Computed values

PET-OMat-S (machine-learned potential) predicts that Sc2AlN3 (C2/m) has a polycrystalline shear modulus in the Voigt-Reuss-Hill approximation of 139.8 GPa, a Hill Young's modulus E_H of 342.3 GPa, a ν (Hill average) of 0.224, a longitudinal sound speed in the polycrystalline material of 9.711 km s⁻¹, a polycrystalline shear wave velocity of 5.791 km s⁻¹ and a Debye temperature from elastic constants of 870.2 K. r²SCAN gives K4CdP2 (R-3m) (+1.6% uniaxial strain along [11-20], other dimensions held) a lowest optical phonon frequency at Γ (imaginary shown as negative) of 51.60 cm-1. r2SCAN+rVV10 gives Se (P3121) an atomic volume of 26.9 Å³/atom. In experiments on Se (P3121), the volume is 26.10 Å³/atom (diffraction). rev-vdW-DF2 predicts that beta-SiBr₄ (at a pressure of 1.5 GPa) has a computed electronic band gap of 3.77 eV. GGA-PBEsol gives TiPt₃Si₄ (Pm, #6) ((001) biaxial strain, ε_∥ = +3%, ε_⊥ = 0) a computed electronic band gap of 0.00 eV. MACE-MPA-0 (machine-learned potential) gives SnGe₂Si₂ (Cm, #8) (remark: without LO-TO splitting) a highest-frequency Γ mode without LO–TO splitting of 375 cm-1. GGA-PBE predicts that GaAl₃N₄ (P4̄3m, #215) (+1.6% (001) biaxial strain) has a hole effective mass m_h* harmonically averaged over directions of 0.611 mₑ. r²SCAN predicts that Cd₂HgTe₃ (P3m1, #156) (shear strain of +1.5% between the [11̄00] and [112̄0] directions) has an average nearest-neighbor distance of 2.838 Å, a shortest Hg–neighbor distance in the first coordination shell of 2.844 Å and a distance from mercury to the furthest atom in its first coordination sphere of 2.849 Å. GGA-PBEsol predicts that Au (Fm3̄m, #225) has an atomic volume of 17.0 Å³/atom. In the lab, it shows a volume of 16.88 Å³/atom (293 K, diffraction). GFN1-xTB (tight binding) gives B2NP (P3m1) (+2% uniaxial strain along [0001]) a strain energy of 6.411 meV atom⁻¹ and an axial stress under uniaxial loading (tensile positive) of 11.29 GPa. CHGNet 0.3.0 (machine-learned potential) predicts that NaLiBa2As2 (P-62m) has an atomic volume of 29.1 Å³/atom. GGA-PBEsol predicts that CdFe4P4S (I4/mmm) has an atomic volume of 17.1 Å³/atom. GGA-PBE gives Ge₂Bi₂Te₅ (Cm, #8) (remark: doubtful: the gap is so narrow that the bands may be inverted) an effective mass of electrons of 0.10 mₑ. r²SCAN gives Pd₃Au (I4/mmm, #139) a ρ_calc of 13.79 g/cm3, an average nearest-neighbor distance of 2.798 Å, a unit-cell edge length a of 3.958 Å, a c-axis lattice parameter of 15.88 Å and an avg. NN distance at the Au site (12 neighbors) of 2.801 Å. SevenNet-l3i5 (machine-learned potential) predicts that Sn₂Si₂CGe₃ (Amm2, #38) (ε_[010] = +1%, uniaxial) (remark: doubtful: it relaxed to a cell whose proportions differ from the given one's by over 8%) has a strain energy of 0.282 meV atom⁻¹ and an axial stress under uniaxial loading (tensile positive) of 0.404 GPa. GGA-PBEsol gives Mn2PtPd5 (P4/mmm) an atomic volume of 14.3 Å³/atom. GGA-PBEsol gives Hf₆CoNi₃Si₆ (Cm, #8) (-1.5% (001) biaxial strain) (remark: doubtful) a strain energy of 7.659 meV atom⁻¹. PET-OMat-S (machine-learned potential) predicts that PdNi₃GeSi₃ (Pm, #6) (ε_[010] = -1%, uniaxial) has an atomic volume of 13.2 Å³/atom. GGA-PBEsol predicts that half-Heusler TiPtGe (F-43m) (+1.6% biaxial strain in the (001) plane, other dimensions held) has a lowest optical phonon frequency at Γ (imaginary shown as negative) of 185.0 cm-1, a mean high-frequency relative permittivity of 19.79 and a directionally averaged long-wavelength refractive index of 4.449. GGA-PBEsol predicts that GeSi₂O₆ (C222, #21) (-1% (100) biaxial strain) has a distance from oxygen to the furthest atom in its first coordination sphere of 1.727 Å and a (100) out-of-plane strain of 0.992 %. GGA-PBEsol predicts that PbGa₂O₄ (Cc, #9) has a unit-cell edge length a of 5.254 Å, a cell parameter along the b axis of 9.373 Å, a c-axis lattice parameter of 8.563 Å, a ρ_calc of 6.468 g/cm3, an average nearest-neighbor distance of 1.906 Å and a β angle of the conventional unit cell of 90.00 deg. PET-OMAD-S (machine-learned potential) predicts that Cd₂ZnN₂ (I4/mmm, #139) (ε_[110] = +1.5%, uniaxial) has a strain energy of 0.826 meV atom⁻¹ and an axial stress under uniaxial loading (tensile positive) of 1.179 GPa. GGA-PBE predicts that Li₃Bi (P6₃/mmc, #194) (remark: doubtful) has a low-frequency dielectric constant of 14.5. RPBE predicts that Na₂YTe₂F (Cmmm, #65) has an atomic volume of 29.9 Å³/atom. PBEsol+D3(BJ) gives AlB₃N₂P₂ (P3m1, #156) a DOS within ~0.2 eV of E_F of 0.226 states/eV per atom. PBE0@PBE predicts that HfSi₃O₈ (P4̄m2, #115) (at a pressure of 12 GPa) has a computed electronic band gap of 6.77 eV. PBE+D3(BJ) predicts that CdZnP2S6 (C2) (-2% biaxial strain in the (001) plane) has a unit-cell edge length a of 5.936 Å, a cell parameter along the b axis of 10.28 Å, a c-axis lattice parameter of 6.758 Å, a ρ_calc of 3.632 g/cm3, an average nearest-neighbor distance of 2.141 Å and a shortest Zn–neighbor distance in the first coordination shell of 2.530 Å. DFT-LDA predicts that Li4MoFe3P4 (Amm2) (-2% biaxial strain in the (100) plane) has a magnetization M of 0.18 Bohr magnetons per atom. GGA-PBE predicts that RuV₂WO₁₀ (Pmn2₁, #31) has a DOS within ~0.4 eV of E_F of 0.283 states/eV per atom. DFT-LDA predicts that SnCSi (C2/m, #12) (remark: doubtful: it includes the strain energy of another functional's geometry) has a formation enthalpy of 0.49 eV/atom. PET-OMAD-S (machine-learned potential) predicts that AgInSb₂ (C2/m, #12) has an atomic volume of 24.1 Å³/atom. DFT-LDA predicts that SnSi3O8 (P-4) has a computed minimum direct band gap of 3.932 eV.